First-principles data

HfTiO4 in P21212; HSE06; calculated E$_g$^dir 4.38 eV; calculated band gap including spin-orbit coupling 4.38 eV; ρ$_{calc}$ 7.19 g/cc; E$_{compound}$ − E$_{competing}$ phases 56 meV atom⁻¹; vs experiment: HfTiO4 (Pbcn): density = 7.21 g/cm³; HfTiO4 (orthorhombic, Pbcn): optical gap = 3.42 eV (film, annealed, indirect allowed transition, XPS Hf:Ti 0.38:0.62, optical absorption)
In2SiS3 in P-1; HSE06; calculated E$_g$^dir 2.08 eV
AlCu$_2$InO$_4$ in P$\bar{3}$m1, No. 164; HSE06; calculated E$_g$^dir 3.41 eV; ρ$_{calc}$ 5.84 g/cc; E$_{compound}$ − E$_{competing}$ phases 109 meV atom⁻¹
yttrium oxyorthogermanate (Y$_2$GeO$_5$) in C2/c, No. 15; HSE06; calculated E$_g$^dir 5.87 eV; calculated band gap including spin-orbit coupling 5.87 eV; ρ$_{calc}$ 4.82 g/cc; E$_{compound}$ − E$_{competing}$ phases -14 meV atom⁻¹; vs experiment: Y2GeO5 (phase not stated): density = 4.83 g/cm³
As$_2$F$_2$O$_8$SrV$_2$ in P1, No. 1; r2SCAN+U; calculated E$_g$^dir 1.72 eV; calculated band gap including spin-orbit coupling 1.71 eV
ScIn2Cl5 in Pnma; HSE06; calculated E$_g$^dir 3.90 eV
K$_2$P$_2$S$_6$ in Immm, No. 71; HSE06; calculated E$_g$^dir 2.65 eV
CuMg2AlSe4 in I-42m; HSE06; calculated E$_g$^dir 2.72 eV; calculated band gap including spin-orbit coupling 2.67 eV
MoO$_3$Y in Pnma, No. 62; HSE06; calculated E$_g$^dir 2.67 eV; calculated band gap including spin-orbit coupling 2.67 eV
bütschliite C$_2$CaK$_2$O$_6$; HSE06; calculated E$_g$^dir 6.40 eV
AlIn$_2$P$_3$ in Imm2, No. 44; r2SCAN; calculated E$_g$^dir 1.80 eV
Ag$_2$AlInO$_4$ in P$\bar{3}$m1, No. 164; r2SCAN; calculated E$_g$^dir 1.96 eV
Bi$_2$MgTe$_4$ in R$\bar{3}$m, No. 166; HSE06; calculated E$_g$^dir 0.99 eV
MgN$_2$Ti in P2/c, No. 13; HSE06; calculated E$_g$^dir 1.58 eV
MgHfO3 in R-3; PBE0; calculated E$_g$^dir 7.54 eV; calculated band gap including spin-orbit coupling 7.51 eV; ρ$_{calc}$ 7.25 g/cc; E$_{compound}$ − E$_{competing}$ phases 56 meV atom⁻¹
cubic barium metastannate; r2SCANh; calculated E$_g$^dir 3.01 eV; ρ$_{calc}$ 7.23 g/cc; E$_{compound}$ − E$_{competing}$ phases -38 meV atom⁻¹; vs experiment: smallest direct gap = 3.57 eV (cubic perovskite, single crystal, 300 K, STEM-EELS), density = 7.24 g/cm³
CuGePS in Pca2$_1$, No. 29; HSE06; calculated E$_g$^dir 1.57 eV; calculated band gap including spin-orbit coupling 1.26 eV
AgAsO$_2$ in C2, No. 5; HSE06; calculated E$_g$^dir 3.85 eV
K2Sn3O7 in Pnma; HSE06; calculated E$_g$^dir 3.58 eV
Cs2PtC2 in P-3m1; r2SCAN; calculated E$_g$^dir 1.46 eV
CsF$_5$MgPd in Imma, No. 74; HSE06; calculated E$_g$^dir 3.04 eV
Ca$_2$O$_3$Sr in P$\bar{3}$m1, No. 164; HSE06; calculated E$_g$^dir 5.31 eV; calculated band gap including spin-orbit coupling 4.99 eV
Mg$_2$Nb$_2$NiO$_8$ in C2/c, No. 15; HSE06; calculated E$_g$^dir 4.74 eV
As$_3$In$_5$Se$_3$ in Pmm2, No. 25; HSE06; calculated E$_g$^dir 0.87 eV; calculated band gap including spin-orbit coupling 0.85 eV
perovskite strontium cerium oxide; HSE06; calculated E$_g$^dir 4.29 eV; ρ$_{calc}$ 5.81 g/cc; E$_{compound}$ − E$_{competing}$ phases 15 meV atom⁻¹; vs experiment: density = 5.81 g/cm³ (orthorhombic perovskite, 298 K, theoretical density from lattice parameters, X-ray diffraction)
tristrontium aluminate (Sr$_3$Al$_2$O$_6$) in I4/mmm, No. 139; PBE0; calculated E$_g$^dir 4.63 eV; calculated band gap including spin-orbit coupling 4.41 eV; ρ$_{calc}$ 4.85 g/cc; E$_{compound}$ − E$_{competing}$ phases 54 meV atom⁻¹; vs experiment: Sr3Al2O6 (Pa-3): band gap = 6.3 eV
ilmenite-type LiAsO3 in R-3; HSE06; calculated E$_g$^dir 6.23 eV; ρ$_{calc}$ 4.53 g/cc; E$_{compound}$ − E$_{competing}$ phases -23 meV atom⁻¹; vs experiment: LiAsO3 (C2/c): density = 3.66 g/cm³ (single crystal, pycnometry)
Pb(HCO2)2 in P212121; HSE06; calculated E$_g$^dir 5.23 eV; calculated band gap including spin-orbit coupling 4.71 eV
AsBi$_3$S$_3$ in R3m, No. 160; HSE06; calculated E$_g$^dir 1.89 eV
F$_6$GePd in R$\bar{3}$, No. 148; HSE06; calculated E$_g$^dir 4.36 eV
Cd$_2$O$_3$Sr in Immm, No. 71; HSE06; calculated E$_g$^dir 2.07 eV; calculated band gap including spin-orbit coupling 1.35 eV; ρ$_{calc}$ 6.66 g/cc; E$_{compound}$ − E$_{competing}$ phases 75 meV atom⁻¹
O$_{12}$Ru$_2$Y$_5$ in C2/m, No. 12; r2SCAN; calculated E$_g$^dir 1.27 eV